Computed values

compound & symmetry & case & method & remark & volume per atom [Å^3/atom] & measured \\
\hline
Mg4AlSn & P4/mmm & - & HSE06 & - & 25.1 & - \\
Au$_{2}$Cu$_{2}$Sn & I4mm & - & HISS & - & 16.6 & - \\
Ga$_{3}$AlAs$_{2}$Sb$_{2}$ & P3m1 & biaxial ε$_{∥}$ = -1%, (11$\bar{2}$0) plane & PET-MAD-S 1.6 (machine-learned potential) & - & 25.5 & - \\
TeOS & P2$_{1}$/m & - & MACE-MPA-0+D3(BJ) (machine-learned potential) & doubtful: it relaxed to a cell whose proportions differ from the given one's by over 8% & 20.1 & - \\
L12 Pt3Ag & Pm-3m & -0.8% uniaxial strain along [001] & rVV10 & - & 16.5 & unstrained Pt3Ag (Pm-3m): volume 14.83 Å³/atom (diffraction) \\
TaCoCuAl & Pmm2 & - & r2SCAN & - & 13.5 & - \\
Sc$_{3}$IrGa$_{2}$AlGe$_{2}$ & Amm2 & - & r²SCAN+SOC & - & 17.4 & - \\
GaAlN2 & R3m & +3.6% biaxial strain in the (0001) plane & r2SCAN & - & 11.6 & - \\